monoclinic In2GeSe4 in C2/m by HSE06 hybrid DFT -> calculated direct band gap 0.91 eV, calculated SOC-corrected band gap 0.53 eV
double perovskite Cs2NaYCl6 by HSE06 hybrid DFT -> calculated direct band gap 6.51 eV
tetragonal CuAl3P2Se2 in P-4m2 by HSE06 hybrid DFT -> calculated direct band gap 1.89 eV
perovskite BiInO3 in Pna21 by HSE06 hybrid DFT -> calculated direct band gap 4.31 eV
NaCl-type BaTe by HSE06 hybrid DFT -> calculated direct band gap 2.71 eV, calculated SOC-corrected band gap 2.01 eV
orthorhombic MgB2C2 in Pnnm by HSE06 hybrid DFT -> calculated direct band gap 2.62 eV
monoclinic BaTeO3 in P21/m by HSE06 hybrid DFT -> calculated direct band gap 3.88 eV, calculated SOC-corrected band gap 3.84 eV; vs experiment: smallest direct gap 3.8 eV (powder, diffuse reflectance), optical gap 3.8 eV (from a Tauc plot for direct transitions, at an unstated temperature, by diffuse reflectance, on a powder)
trigonal SrMg2As2 in P-3m1 by HSE06 hybrid DFT -> calculated direct band gap 2.32 eV
tetragonal PbZrO4 in I41/a by r2SCAN meta-GGA -> calculated direct band gap 2.02 eV
orthorhombic CaAlSiO4(OH) in P212121 by HSE06 hybrid DFT -> calculated direct band gap 7.38 eV
orthorhombic Ag3PTe4 in Pmn21 by HSE06 hybrid DFT -> calculated direct band gap 0.64 eV
monoclinic Ag2HgSnSe2S2 in C2 by r2SCAN+rVV10 -> calculated direct band gap 0.18 eV
CaFe2O4-type BaGd2O4 by HSE06 hybrid DFT -> calculated direct band gap 4.68 eV
tetragonal Hg2Cd3SeS4 in I-4m2 by HSE06 hybrid DFT -> calculated direct band gap 1.01 eV, calculated SOC-corrected band gap 0.95 eV
BaBS3 in P21/c by HSE06 hybrid DFT -> calculated direct band gap 3.78 eV
rhombohedral LiGe3SbTe5 in R3m by HSE06+D3 -> calculated direct band gap 0.82 eV, mass density 6.38 g/cm³, energy above the convex hull of competing phases 14 meV/atom
monoclinic Nd5Co2O12 in C2/m by HSE06 hybrid DFT (remark: 4f levels left out) -> calculated direct band gap 1.95 eV
double perovskite Sr2CuTeO6 by HSE06 hybrid DFT -> calculated direct band gap 3.68 eV
cubic C in Fd-3m by HSE06 hybrid DFT -> calculated direct band gap 7.01 eV; vs experiment: smallest direct gap 7.5 eV (diamond, approximate)
monoclinic NaSi2O4(OH) in C2/m by HSE06 hybrid DFT -> calculated direct band gap 6.52 eV
BiInS2 in P21/m by HSE06 hybrid DFT -> calculated direct band gap 0.22 eV
SnPO3F in P21/c by HSE06+D3 -> calculated direct band gap 4.56 eV, mass density 4.05 g/cm³, energy above the convex hull of competing phases -26 meV/atom
monoclinic YSb3S6 in P21/m by HSE06 hybrid DFT -> calculated direct band gap 1.62 eV, calculated SOC-corrected band gap 1.59 eV
monoclinic CuAlTeSe in Cc by HSE06 hybrid DFT -> calculated direct band gap 2.22 eV, calculated SOC-corrected band gap 2.10 eV